Simulation summary

BaHgO2 in R-3m was studied in PBE, where its bulk modulus equals 50 GPa.
RuPdNiSi6 in P3m1 was studied in MACE-MPA-0 (machine-learned potential), where its bulk modulus equals 150 GPa.
Measurements on FePt (L1_0 tetragonal, P4/mmm) find a bulk modulus of 231 GPa (300 K, high-pressure synchrotron powder XRD). L10 FePt in P4/mmm was studied in PBEsol, where its bulk modulus equals 234 GPa.
LiMg2 in P-3m1 was studied in PET-OMat-S (machine-learned potential), where its bulk modulus equals 26 GPa.
Within MACE-MPA-0 (machine-learned potential), Ni7Al2Ge2 in P-6m2 is found to have a bulk modulus of 155 GPa.
In experiments on HfGeO4 (I41/a), the bulk modulus is 242 GPa. HfGeO4 in Cmmm was studied in LDA, where its bulk modulus equals 245 GPa.
GeSSe in P63mc was studied in PBE+D3(BJ), where its bulk modulus equals 39 GPa.
NaScF4 in Cmmm (under 1 GPa pressure) was studied in PBEsol, where its bulk modulus equals 54 GPa.
PdCoSi2 in Pmc21 was studied in PET-OMat-S (machine-learned potential), where its bulk modulus equals 166 GPa.
Experiment gives TlCl (cubic, Pm-3m) a bulk modulus of 23.6 GPa (single crystal, 293 K, from single-crystal elastic constants). TlCl in Cmcm was studied in PET-MAD-S 1.6 (machine-learned potential), where its bulk modulus equals 18 GPa.
CrH2 in Fm-3m was studied in PBE (remark: not the ground state), where its bulk modulus equals 158 GPa.
When AlSb (F-43m) is measured, the bulk modulus is 58.2 GPa. AlSb in F-43m was studied in PBEsol, where its bulk modulus equals 54 GPa.
ordered Si0.5Sn0.5 in Pmma was studied in PBEsol, where its bulk modulus equals 60 GPa.
Within PBEsol, ordered Mg0.5Zn0.5O in R-3m is found to have a bulk modulus of 173 GPa.
Within PET-OMAD-S (machine-learned potential), L12 Pt3Zn in Pm-3m (at the lattice parameters of Pt3Ag) is found to have a bulk modulus of 179 GPa.
VNiSi in F-43m (at the lattice parameters of TaNiSi) was studied in MACE-MPA-0 (machine-learned potential), where its bulk modulus equals 98 GPa.
Within SevenNet-0 (machine-learned potential), InGaTiAs3 in P3m1 is found to have a bulk modulus of 46 GPa.
Within PBE, Sn3STe2 in P-3m1 (at the lattice parameters of Pb3STe2) is found to have a bulk modulus of 31 GPa.
ordered Y3Sc0.5Al0.5N4 in C2/m was studied in PET-OMat-S (machine-learned potential), where its bulk modulus equals 162 GPa.
Within PBE, NaZnP in P4/nmm is found to have a bulk modulus of 45 GPa.
glaserite-type K1.5Na0.5SeO4 in P-3m1 was studied in PBEsol, where its bulk modulus equals 30 GPa.
Li2Sn2O5 in Ccc2 was studied in SevenNet-l3i5 (machine-learned potential), where its bulk modulus equals 46 GPa.
Mg5HgO6 in C2/m was studied in MACE-MPA-0 (machine-learned potential), where its bulk modulus equals 140 GPa.
Within SevenNet-l3i5 (machine-learned potential), PtAgCu4 in Pm is found to have a bulk modulus of 156 GPa.